First-principles data

We ran HSE06@PBE on a 2D slab of rhombohedral SnCdSSe (#160) (2-layer stack) and found that its computed smallest direct gap is 1.419 eV.
We ran PBE0@PBE on the (112̄0) surface of rhombohedral MgPbSSe (#160) (film 8.1 angstroms in thickness) and found that its computed smallest direct gap is 3.425 eV.
We ran r2SCAN meta-GGA on the (100) surface of tetragonal GaAl₄P₅ (#82) (film 17.4 angstroms in thickness) and found that its computed smallest direct gap is 1.446 eV.
We ran HSE06@PBE on the (110) surface of tetragonal Ca₃BN₃ (#123) (film 5.1 angstroms in thickness) and found that its computed smallest direct gap is 1.904 eV.
When trigonal ZrS₂ (#164) is calculated with PBE+D3(BJ), the computed smallest direct gap is 1.417 eV.
When the (11-20) surface of CuPt-ordered InAlP2 (R3m) (8.0 Å film) is calculated with DFT-LDA, the computed smallest direct gap is 1.664 eV. In experiments on Al0.5In0.5P (alloy, F-43m), the smallest direct gap is 2.69 eV (film, 5 K).
We ran PBE0@PBE on a sheet of CdSnI3Br (Cm) (2 layers) and found that its computed smallest direct gap is 3.543 eV.
When trigonal Sn₂GeSeTe₂ (#156) is calculated with HSEsol, the computed smallest direct gap is 0.605 eV.
We ran r2SCAN meta-GGA on the (100) surface of orthorhombic TiWO₅ (#31) (film 5.7 angstroms in thickness) and found that its computed smallest direct gap is 2.639 eV.
We ran DFT-LDA on WMoS4 (C2/m) and found that its computed smallest direct gap is 1.545 eV. Measurements on WMoS4 (alloy, P63/mmc) find a smallest direct gap of 1.85 eV (photoluminescence).
When the (101) surface of tetragonal Na₄SSe (#123) (film 11.5 angstroms in thickness) is calculated with AM05, the computed smallest direct gap is 2.424 eV.
We ran r2SCAN+D4 on the (010) surface of monoclinic NaOH (#11) (film 6.7 angstroms in thickness) and found that its computed smallest direct gap is 3.386 eV.
We ran PBE+D3(BJ) on the (112̄0) surface of rhombohedral Cd₂Zn₃S₅ (#160) (film 7.8 angstroms in thickness) and found that its computed smallest direct gap is 2.248 eV.
We ran HSE06 hybrid DFT on the (001) surface of tetragonal TiGeO₄ (#88) (film 10.2 angstroms in thickness) and found that its computed smallest direct gap is 4.411 eV.
We ran HSE06@PBE on the (010) surface of Nb2O5 (Pmmn) (12.9 Å film) and found that its computed smallest direct gap is 4.221 eV. In experiments on bulk Nb2O5 (orthorhombic, Pbam), the band gap is 3.5 eV.
When monoclinic CdP₄ (#14) is calculated with DFT (PBEsol) (remark: doubtful: the gap is so narrow that the bands may be crossed or inverted), the computed smallest direct gap is 0.306 eV. In experiments on CdP4 (P21/c), the band gap is 1.15 eV (monoclinic, polycrystal, thermal gap from electrical measurements, resistivity and Hall constant).
We ran rSCAN on rhombohedral Pb₄SnTe₅ (#166) and found that its computed smallest direct gap is 0.851 eV. Experiment gives Pb0.8Sn0.2Te (alloy, Fm-3m) a band gap of 0.21 eV (300 K, p-type, near-surface region, from extrapolation of capacitance curve, electrolyte capacitance-voltage).
When a 2D slab of monoclinic YBr₃ (#12) (1 layer thick) is calculated with DFT-LDA, the computed smallest direct gap is 3.816 eV.
We ran DFT-LDA on the (010) surface of Ca2Ge (Pnma) (4.8 Å film) and found that its computed smallest direct gap is 0.340 eV.
We ran HSE06@PBE on a 2D slab of monoclinic Bi₂Sb₂S₃Te₃ (#12) (2-layer stack) and found that its computed smallest direct gap is 0.910 eV.
We ran HSE06@PBE on a 2D slab of trigonal ZrMo₂O₈ (#164) (2-layer stack) and found that its computed smallest direct gap is 5.123 eV.
When orthorhombic MgSiO₃ (#62) is calculated with DFT (PBEsol), the computed smallest direct gap is 5.446 eV. When MgSiO3 (enstatite, Pbca) is measured, the band gap is 8.8 eV (300 K, normal-incidence specular reflectance).
When a sheet of W2S3Se (Cm) (3 layers) is calculated with HSE06 hybrid DFT, the computed smallest direct gap is 1.824 eV.
We ran HSE06@PBE on the (112̄0) surface of trigonal InGaAlAs₃ (#156) (film 4.2 angstroms in thickness) and found that its computed smallest direct gap is 2.389 eV.
When the (112̄0) surface of rhombohedral CdZnS₂ (#160) (film 11.8 angstroms in thickness) is calculated with DFT (PBE), the computed smallest direct gap is 1.846 eV.
When a 2D slab of monoclinic SnSSe (#8) (2-layer stack) is calculated with HSE06@PBE, the computed smallest direct gap is 1.450 eV.
When a 2D slab of monoclinic InGaSe₂ (#12) (4-layer stack) is calculated with PBE+D3(BJ), the computed smallest direct gap is 0.917 eV.
We ran PBE+D3 on the (110) surface of tetragonal Cs₂RbI₃ (#139) (film 3.8 angstroms in thickness) and found that its computed smallest direct gap is 3.687 eV.
We ran HSE06 hybrid DFT on the (100) surface of tetragonal Li₃PSe₄ (#121) (film 8.9 angstroms in thickness) and found that its computed smallest direct gap is 2.152 eV.
When trigonal CdZnSSe (#156) is calculated with DFT (PBE), the computed smallest direct gap is 0.599 eV. In the lab, Cd0.5Zn0.5S0.5Se0.5 (wurtzite, P63mc) shows a band gap of 2.45 eV (film, 300 K, optical transmission).
When the (101̄0) surface of wurtzite BP (film 8.3 angstroms in thickness) is calculated with RPBE, the computed smallest direct gap is 1.854 eV. Experiment gives BP (F-43m) a smallest direct gap of 4.25 eV (film, photo- and electroreflectance).
We ran DFT (PBE) on rock-salt RbBr and found that its computed smallest direct gap is 4.189 eV. Measurements on RbBr (Fm-3m) find a band gap of 7.51 eV (NaCl structure).